Calculated properties

Ba₃Sr₃As₂PBr₃ [Cm, monoclinic] by DFT (r2SCAN) -> V/N 36 Å^3/atom
MoZrSnSe₆ (molybdenum zirconium tin selenide) [R3, rhombohedral] by PBEsol+DMFT -> maximum dynamically screened moment of a d shell in the paramagnetic state 0.497 μ_B, max. d-shell μ_inst 1.922 μ_B
Hf2MoPd [Fm-3m] by DFT (r2SCAN) -> room-temperature resistivity 11 μΩ·cm
HfZnCuAl [F-43m] by DFT (r2SCAN) -> formation enthalpy -0.2 eV per atom
ordered Cd₀.₅Hg₀.₅S₀.₅Te₀.₅ [Pmm2, orthorhombic] by PET-MAD-S 1.6 (machine-learned potential) -> Voigt–Reuss–Hill shear modulus 14.87 GPa, aggregate Young's modulus Y (VRH) 40.37 GPa, Poisson's ratio (Voigt–Reuss–Hill average) 0.357, isotropic aggregate V_P 3.209 km s⁻¹, shear sound speed (polycrystalline) 1.513 km s⁻¹, Debye temperature derived from elastic moduli 162.8 K
CsRbF2 [P4/mmm] by HSE06+BSE -> binding energy of the lowest Q = 0 exciton 1.183 eV, lowest bright exciton energy 7.031 eV, refractive index n at 589 nm with electron-hole interaction 1.651
NiAl [Pmmn] by DFT (LDA) -> V/N 12 Å^3/atom; vs observed: NiAl (Pm-3m): volume = 11.96 Å³/atom (diffraction)
ordered MgBeS₀.₅Se₁.₅ [P3m1, trigonal] by B3LYP -> computed E_g (direct) 4.456 eV
YCo₂Ge₂ (yttrium cobalt germanide) [I4/mmm, tetragonal], (001)-plane biaxial strain: +3% by DFT (r2SCAN) -> strain perpendicular to the (001) plane -2.667 %
VMo2W3 [P4/mmm] by hybrid DFT (HSE06) -> c33 527.7 GPa, c44 106.4 GPa, Poisson's ratio (Voigt–Reuss–Hill average) 0.305, isotropic aggregate V_P 5.724 km s⁻¹, shear sound speed (polycrystalline) 3.033 km s⁻¹, Debye temperature derived from elastic moduli 407.5 K
La₆SbPSe₄ [C2/m, monoclinic] by PET-OMat-S (machine-learned potential) (remark: without LO-TO splitting) -> top zone-centre optical mode 232 1/cm
B₃N₂P [I4̄m2, tetragonal] by DFT-PBEsol -> Debye temperature derived from elastic moduli 1450 K
Sc₂Te₂S [R3̄m, rhombohedral] by rVV10 -> c33 51.98 GPa, c44 15.40 GPa, Poisson's ratio (Voigt–Reuss–Hill average) 0.233, isotropic aggregate V_P 3.632 km s⁻¹, shear sound speed (polycrystalline) 2.142 km s⁻¹, Debye temperature derived from elastic moduli 237.2 K
Ca₃NBi [P6₃/mmc, hexagonal] by DFT-PBEsol -> formation enthalpy -1.1 eV per atom
Pd3AlGa2O6 [C2/m] by vdW-DF-cx -> average DOS within approximately ±0.4 eV of the Fermi level 0.178 states/eV per atom
HfPtSSe₃ [P3m1, trigonal] by r2SCAN+D3(BJ) (remark: without LO-TO splitting) -> top zone-centre optical mode 308 1/cm
intermetallic Nb₃Au₂ [I4/mmm, tetragonal] by r2SCAN+D3(BJ) -> average DOS within approximately ±0.2 eV of the Fermi level 0.642 states/eV per atom
Al₅N₂P₂As [Imm2, orthorhombic] by r2SCANh -> computed VBM–CBM gap 2.0 eV
HfTi5N6 [P-6m2] by DFT (r2SCAN) -> e-ph resistivity at room temperature (I ∥ ab) 37.57 μΩ·cm, e-ph resistivity at room temperature (I ∥ c) 12.82 μΩ·cm, total EPC strength λ 0.497, mean free path of electrons at room temperature 5.784 nm
TaNbPt2Pd8 [C2/m], +3% uniaxial strain along [100] by DFT (r2SCAN) (remark: without LO-TO splitting) -> top zone-centre optical mode 208 1/cm
Sr7CaP4 [R3m] by hybrid DFT (HSE06) -> computed VBM–CBM gap 0.0 eV
pyrochlore Sc₂Si₂O₇ [Fd3̄m, cubic], (111)-plane biaxial strain: -1% by MACE-MPA-0 (machine-learned potential) -> V/N 9 Å^3/atom; vs observed: unstrained Sc2Si2O7 (C2/m): volume = 11.47 Å³/atom (diffraction)
K₂PbBiSb (potassium lead bismuth antimonide) [Ima2, orthorhombic] by vdW-DF2 -> average DOS within approximately ±0.4 eV of the Fermi level 0.781 states/eV per atom, mixing enthalpy with respect to Ibam K₂PbSb₂ and Ibam K₂PbBi₂ 0.755 meV per atom
YTaAs [I4/mmm], +1.5% biaxial strain in the (001) plane by HSEsol -> elastic strain energy 7.812 meV per atom, average in-plane stress (tensile positive) 4.039 GPa
IrCuAl2 [P-6m2], on the lattice of NiCuAl2 by DFT (r2SCAN) -> lowest zone-center optical phonon frequency (negative if imaginary) 95.16 1/cm, e-ph resistivity at room temperature (I ∥ ab) 16.50 μΩ·cm, e-ph resistivity at room temperature (I ∥ c) 7.952 μΩ·cm, total EPC strength λ 0.527, mean free path of electrons at room temperature 7.715 nm
intermetallic MgZr₃ [Pmm2, orthorhombic] by DFT-PBEsol -> formation enthalpy 0.1 eV per atom
PbCO₂Cl [C2/m, monoclinic], (010)-plane biaxial strain: -2% by SCAN -> computed E_g (direct) 3.411 eV
Ba₂GaVO₆ (barium gallium vanadium oxide) [Fm3̄m, cubic] by hybrid DFT (HSE06) (remark: doubtful: it includes the strain energy of another functional's geometry) -> formation enthalpy -2.5 eV per atom
intermetallic HfPt₂Ga [P6₃/mmc, hexagonal] by DFT (r2SCAN) (remark: without LO-TO splitting) -> top zone-centre optical mode 223 1/cm
ZnHfN₂ (zinc hafnium nitride) [I4̄2d, tetragonal] by DFT-PBEsol -> computed E_g (direct) 2.587 eV
ordered PbS₀.₂Se₀.₆Te₀.₂ [I4mm, tetragonal], uniaxial strain ε = -0.75% along [001] by DFT (r2SCAN) -> computed E_g (direct) 0.658 eV
Ba₄P₂O [Cmce, orthorhombic], (001)-plane biaxial strain: +1% by DFT (r2SCAN) (remark: without LO-TO splitting) -> top zone-centre optical mode 385 1/cm